DFT results

formula & system & experimental value & functional & ionization potential [eV] \\
\hline
4H-GaSe & two-dimensional crystal, 3 layers & GaSe (P-6m2): ionisation energy 5.4 eV (ultraviolet photoemission in ultrahigh vacuum) & r²SCAN+D3(BJ) & 5.6 \\